{"formula": "potassium sodium sulfide K5NaS3", "sg": "P-62m", "xc": "DFT-PBE", "remark": "without LO-TO splitting", "maximum zone-center phonon frequency (no LO-TO splitting) [1/cm]": 276}
{"formula": "A15 Nb3Ir", "case": "(001)-plane biaxial strain: +1.2%", "expt.": "unstrained Nb3Ir (Pm-3n): volume 16.89 Å³/atom (diffraction)", "xc": "PET-OMAD-S (machine-learned potential)", "cell volume per atom [A^3/atom]": 17.0}